{"formula": "cubic Na2O", "sg": "No. 224", "xc": "MACE-MPA-0 (machine-learned potential)", "V/N [Å3/atom]": 21, "experiment": "Na2O (Fm-3m): volume 14.25 Å³/atom (diffraction)"}
{"formula": "tetragonal MnPt2Ni3", "sg": "No. 123", "xc": "PBEsol", "remark": "doubtful", "DOS within ~0.2 eV of EF [states/eV per atom]": 1.316}
{"formula": "FeCrBr6", "case": "free-standing 2D crystal, -1.6% biaxial strain in its plane", "xc": "revPBE", "remark": "not the ground state", "E_vac − E_VBM [eV]": 6.2}
{"formula": "Li2AuBi", "sg": "F-43m", "xc": "r2SCAN", "V/N [Å3/atom]": 19, "experiment": "volume 18.38 Å³/atom (diffraction)"}